Computed values

Q: What does GGA-PBEsol give for BiCuSeO (space group #129) (pressure: 3 GPa)?
A: The unit-cell edge length a is 3.872 Å, the c-axis length is 8.732 Å, the D_calc is 9.322 g cm⁻³, the ⟨dNN⟩ is 2.389 Å, the shortest Se–X distance (X in the first shell) is 2.466 Å and the maximum distance from Se to its first-shell neighbors is 2.466 Å.
Measurements on BiCuSeO (ZrCuSiAs type, P4/nmm) at ambient pressure find a density of 8.9 g/cm³ (298 K, theoretical density from lattice parameters). Measurements on BiCuSeO (tetragonal ZrCuSiAs type, P4/nmm) at ambient pressure find a = 3.919, c = 8.907 Å (300 K, powder XRD).

Q: What does HSE give for LaPt (space group #63)?
A: The density of states within about 0.2 eV of the Fermi energy is 0.590 states/eV per atom and the average electron speed at the Fermi level is 6.431 10⁵ m/s.

Task: estimate the BEEF-vdW result for NaGaAs (space group C2/m) (-3% biaxial strain in the (001) plane, other dimensions held) (remark: without LO-TO splitting).
Answer: highest phonon wavenumber at q = 0 (without LO–TO splitting) 266 cm^-1

Q: What does PET-OMat-S (machine-learned potential) give for Ti2GaSn (space group #119)?
A: The stiffness matrix element C44 is 49.02 GPa, the VRH Poisson's ratio is 0.274, the polycrystalline longitudinal sound velocity is 5.266 km/s, the vt (polycrystal) is 2.940 km/s and the elastic Debye temperature θD is 372.9 K.

Q: What does r²SCAN give for MoTi5C4Si2 (space group P3m1)?
A: The ΔEf is -0.86 eV/atom.

Q: What does DFT-LDA give for Sc3GaO (space group #221)?
A: The lowest optical phonon frequency at Γ (imaginary shown as negative) is 152.5 cm^-1.

Task: estimate the mBJ result for FrOsF6 (space group R-3m).
Answer: magnetic moment per atom 0.38 μB per atom

Q: What does r²SCAN give for Mn2AlSi (space group #123) (remark: doubtful: the cells may be in different spin or electronic states, so their differences needn't come from the stated change)?
A: The maximum local spin moment is 1.430 μ_B.

Task: estimate the GGA-PBEsol result for Cu2ZrP2 (space group #164).
Answer: mean atomic volume 15.0 Å³/atom

Task: estimate the optB88-vdW result for Ni5Al3 (space group Cmmm) (+2% biaxial strain in the (010) plane).
Answer: mean atomic volume 11.9 Å³/atom

Task: estimate the HISS result for WRu3Al2 (space group #123) (-2% equibiaxial strain in (100)).
Answer: density of states within about 0.2 eV of the Fermi energy 0.259 states/eV per atom and direction-averaged in-plane stress σip (positive for tension) -9.297 GPa

Task: estimate the r²SCAN result for ordered ScP0.5Sb0.5 (space group #123).
Answer: ΔEf -1.28 eV/atom

Q: What does HSE give for BaSe2S (space group P-421m)?
A: The calculated min. direct gap is 2.010 eV.

Task: estimate the r²SCAN result for Cu2GeS3 (space group #44).
Answer: mean atomic volume 18.3 Å³/atom

Task: estimate the GGA-PBEsol result for TiMo2Si2C5 (space group #156).
Answer: mean atomic volume 11.7 Å³/atom

Q: What does HSE give for ZrAuCuZn (space group #216)?
A: The calculated electronic band gap is 0.00 eV.

Q: What does WC give for AgSb2Sn (space group #99) (remark: doubtful: it includes the strain energy of another functional's geometry)?
A: The ΔEf is 0.16 eV/atom.

Q: What does HSE give for YBO3 (space group #11)?
A: The calculated min. direct gap is 6.537 eV.

Task: estimate the PBEsol+DMFT result for arsenopyrite-type FeAsTe (-3% strain applied along the [010] axis).
Answer: maximum PM-phase persistent d-shell moment 0.000 μ_B and max. d-shell μ_inst 1.592 μ_B

Q: What does HISS give for SnIn2S2Te2 (space group #160)?
A: The density of states within about 0.2 eV of the Fermi energy is 0.217 states/eV per atom.

Q: What does HSE give for SnC (space group #136) (remark: without LO-TO splitting)?
A: The highest phonon wavenumber at q = 0 (without LO–TO splitting) is 716 cm^-1.

Task: estimate the r²SCAN result for TiTaSb (space group #139) (under +3.6% shear between [001] and [110]).
Answer: ⟨dNN⟩ 2.815 Å, shortest Ta–X distance (X in the first shell) 2.853 Å and maximum distance from Ta to its first-shell neighbors 3.037 Å

Q: What does SOGGA give for 27R-SiC (+3% strain applied along the [1-100] axis)?
A: The mean atomic volume is 10.5 Å³/atom.
Measurements on unstrained SiC (27-layer polytype, R3m) find a volume of 10.34 Å³/atom (diffraction).

Q: What does r²SCAN-L give for ordered Cd0.75Hg0.25SbAs (space group #160) (remark: doubtful: it includes the strain energy of another functional's geometry)?
A: The ΔEf is 0.12 eV/atom.